First-principles data

Task: estimate the rVV10 result for V2O5 [P-1] (+1% uniaxial strain along [100]).
Answer: E_strained − E_unstrained 0.119 meV/atom and uniaxial tensile stress (negative in compression) 0.281 GPa

Q: What does r2SCAN+SOC give for SrLaSi2 [Pmc2_1, No. 26]?
A: The calculated bandgap is 0.00 eV.

Task: estimate the r²SCAN result for LuAlTa2O8 [P2/m].
Answer: atomic volume 11.5 Å^3/atom

Task: estimate the rev-vdW-DF2 result for CdPbSe2 [C2/m, No. 12].
Answer: atomic volume 26.9 Å^3/atom

Q: What does HSE06 give for bixbyite In2O3 [Ia-3] (+3% biaxial strain in the (111) plane, other dimensions held)?
A: The calculated smallest direct gap is 2.236 eV.
Experiment gives unstrained In2O3 (Ia-3) a band gap of 2.6 eV.

Task: estimate the r²SCAN result for β-PbO2 [P42/mnm] (+0.75% uniaxial strain along [100]).
Answer: atomic volume 14.1 Å^3/atom
In experiments on unstrained PbO2 (P42/mnm), the volume is 13.88 Å³/atom (diffraction).

Task: estimate the WC result for RbMg4Sb3 [P4/mmm, No. 123] (remark: without LO-TO splitting).
Answer: top zone-centre optical mode 275 cm^-1

Task: estimate the r2SCAN+rVV10 result for In4Al3NP6 [R3m, No. 160] (remark: doubtful: the gap is so narrow that the bands may be crossed or inverted).
Answer: calculated bandgap 0.08 eV

Q: What does optB88-vdW give for SnPtS2Te2 [P2/m, No. 10] (-1.2% axial strain in the [100] direction) (remark: without LO-TO splitting)?
A: The top zone-centre optical mode is 288 cm^-1.

Q: What does HSE06 give for RbCsHgTe [F-43m, No. 216]?
A: The ρ is 5.152 g/cm3, the average distance from each atom to its closest neighbor is 3.853 angstrom, the lattice parameter a is 8.899 angstrom and the mean bond length between the Cs site and its 8 nearest neighbours is 3.853 angstrom.

Q: What does r2SCAN+SOC give for Nb4Mo3Pt [Pmmm, No. 47] (under biaxial strain of +4.5% in the (001) plane)?
A: The density of electronic states g(E) within roughly 0.2 eV on either side of the Fermi level is 0.671 states/eV per atom, the E_strained − E_unstrained is 59.41 meV/atom and the avg. in-plane stress (+ = tension) is 11.86 GPa.

Task: estimate the PBEsol result for cadmium carbodiimide (CdCN2) [R-3m, No. 166] (under biaxial strain of -0.8% in the (11-20) plane).
Answer: atomic volume 12.9 Å^3/atom
In the lab, unstrained CdCN2 (R-3m) shows a volume of 13.10 Å³/atom (diffraction).